{"formula": "Ge2Si7C", "sg": "Imm2", "case": "strained +1.5% in shear between [010] and [100]", "xc": "GGA-PBEsol", "calculated band gap E_g [eV]": 0.0}
{"formula": "Heusler MnFe2Si", "case": "-1.5% (001) biaxial strain", "xc": "LDA+SOC", "net spin moment [μB per atom]": 0.7, "measured": "unstrained MnFe2Si (L2_1, Fm-3m): saturation moment per atom = 0.44 μB"}
{"formula": "Co2NiGa", "sg": "P4/mmm", "xc": "LDA", "electronic density of states near the Fermi level (within about 0.2 eV) [states/eV per atom]": 1.400, "average v_F [10⁵ m/s]": 1.736, "spin polarization ratio near the Fermi energy [%]": -60.92, "largest atomic spin magnetic moment [Bohr magnetons]": 1.182}
{"formula": "CoPt3", "sg": "C2/m", "case": "spins parallel", "xc": "LDA", "cell volume per atom [Å3/atom]": 14, "measured": "CoPt3 (Pm-3m): volume = 14.06 Å³/atom (diffraction)"}
{"formula": "D019 Mn3Ga", "sg": "P63/mmc", "xc": "HSE", "cell volume per atom [Å3/atom]": 17}
{"formula": "BaSrPbF6", "sg": "Imm2", "case": "uniaxial [100] strain of +1%", "xc": "HSE", "maximum first-shell Sr–neighbour separation r_max [angstrom]": 2.578, "avg. transverse strain ε_T [%]": -0.308}
{"formula": "NbMo3S8", "sg": "Imm2", "xc": "r2SCAN-L", "remark": "doubtful: it includes the strain energy of another functional's geometry", "ΔE_f [eV/atom]": -1.0}
{"formula": "Y6ScInN8", "sg": "P2/m", "xc": "GW (G0W0@HSE06)", "onset energy of strong light absorption (abs. coeff. 10/μm) [eV]": 2.229, "R at 589 nm [%]": 29.25, "real part of the complex refractive index at 589 nm": 3.330, "absorption index k at 589 nm": 0.278, "real part of the complex refractive index at 193 nm": 2.513, "absorption index k at 193 nm": 1.229}
{"formula": "rock-salt tantalum carbide", "case": "-0.8% (001) biaxial strain", "xc": "MACE-MPA-0 (machine-learned potential)", "remark": "without LO-TO splitting", "highest Γ-point phonon frequency [1/cm]": 478}
{"formula": "CH8N4O4Te", "sg": "P-1", "xc": "HSE06+BSE", "binding energy E_b of the lowest-energy direct exciton [eV]": 2.029, "lowest dipole-allowed exciton energy [eV]": 3.368}
{"formula": "NiN4H6O4", "sg": "C2/m", "case": "at a pressure of 4 GPa", "xc": "vdW-DF-cx", "remark": "doubtful", "conduction-band effective mass [mₑ]": 1.41}
{"formula": "LaAuTe2", "sg": "R-3m", "xc": "r²SCAN", "mass per unit volume [g/cc]": 7.934, "mean nearest-neighbor separation [angstrom]": 3.115, "cell parameter a [angstrom]": 4.634, "unit-cell parameter c [angstrom]": 19.95, "mean La-site bond distance (CN = 6) [angstrom]": 3.227}
{"formula": "ZnSnCl6", "sg": "P312", "xc": "GGA-PBEsol", "elastic tensor component C13 [GPa]": 26.44, "elastic tensor component C33 [GPa]": 74.96, "elastic tensor component C44 [GPa]": 17.33, "Voigt-Reuss-Hill Poisson ratio ν_VRH": 0.304, "v_L (polycrystal) [km s⁻¹]": 4.158, "speed of sound (shear waves, polycrystal) [km s⁻¹]": 2.208}
{"formula": "Pt3AlNi4", "sg": "Pmm2", "xc": "MACE-MPA-0 (machine-learned potential)", "lowest Γ-point phonon frequency excluding acoustic modes (imaginary reported as negative) [1/cm]": 47.32}
{"formula": "tetragonal BiOBr", "sg": "P4/nmm", "case": "-4.5% biaxial strain in the (001) plane", "xc": "HSE06+D3", "cell volume per atom [Å3/atom]": 21, "measured": "unstrained BiOBr (P4/nmm): volume = 20.64 Å³/atom (diffraction)"}
{"formula": "CsBaHgBi", "sg": "F-43m", "xc": "WC", "ΔE_f [eV/atom]": -0.6}